Computed values

Formula, Space group, Case, Theory, Remark, Result, observed
PdAuSn6Bi2, C2, -, AM05, doubtful: it includes the strain energy of another functional's geometry, formation energy -0.17 eV/atom, -
Si7C, "Cm, No. 8", -, vdW-DF2, doubtful: it includes the strain energy of another functional's geometry, formation energy 0.25 eV/atom, -
Si2N2O, Cmc21, -, MACE-MPA-0 (machine-learned potential), -, bulk modulus 128 GPa, -
Zr3Si3N8, "Imm2, No. 44", -, PBE, -, lattice constant a 6.380 Å; lattice constant b 6.954 Å; lattice constant c 7.524 Å; density 4.676 g/cm³; mean distance to the nearest neighbour 1.809 Å, -
MnCoPd3Ni3, "P-4m2, No. 115", +0.5% biaxial strain in the (001) plane, PBEsol, -, "density of states within about 0.2 eV of the Fermi level 1.091 states/eV per atom; spin polarisation near the Fermi level -68.69 %; largest spin moment on one atom 3.489 μB; energy relative to the unstrained cell 0.484 meV/atom; mean in-plane stress, positive in tension 1.258 GPa", -
PbSiC2, P-4m2, -, optB88-vdW, -, calculated band gap 0.88 eV, -
NaZnCO3F, P-6m2, -, SevenNet-l3i5 (machine-learned potential), -, lowest optical phonon at the zone centre (negative if imaginary) -272.7 cm⁻¹, -
CaPdBr6, "R-3, No. 148", -, PW91, -, formation energy -0.95 eV/atom, -
beryllium sulfate (BeSO4), "F-43m, No. 216", -, r2SCAN, -, calculated smallest direct gap 6.693 eV, -
wurtzite gallium phosphide, -, +3.6% shear strain between [0001] and [11-20], revPBE, -, energy relative to the unstrained cell 3.546 meV/atom; shear stress 1.480 GPa, -
24R-silicon carbide, -, -, Vashishta (force field), -, volume 10.3 Å³/atom, "volume = 10.37 Å³/atom (24-layer polytype, diffraction)"
VFe, Pm-3m, -1.5% biaxial strain in the (001) plane, r2SCAN, doubtful, "density of states within about 0.2 eV of the Fermi level 0.891 states/eV per atom; mean Fermi velocity 3.675 10⁵ m/s; spin polarisation near the Fermi level 25.10 %; largest spin moment on one atom 2.316 μB; energy relative to the unstrained cell 4.259 meV/atom; mean in-plane stress, positive in tension -3.486 GPa", "unstrained VFe (Pm-3m): ordered moment = 0.91 μB (for Fe, ordered alloy, average Fe moment)"
HgBeS2, "P63mc, No. 186", -, HSE06@PBE, -, calculated band gap 1.82 eV, -
B2 NiAl, Pm-3m, -0.5% biaxial strain in the (001) plane, MACE-MPA-0 (machine-learned potential), -, "energy relative to the unstrained cell 0.286 meV/atom; mean in-plane stress, positive in tension -0.752 GPa", -
SrPbTi2O6, "P4/mmm, No. 123", P4/mmm order with 67% unlike pairs, PBEsol, doubtful: the cell's symmetry or starting geometry may have kept it from a lower structure, volume 12.0 Å³/atom, -
cubic perovskite cesium cadmium fluoride, -, "+3% biaxial strain in the (111) plane, other dimensions held", PBE, -, mean electron effective mass 0.42 m_e, -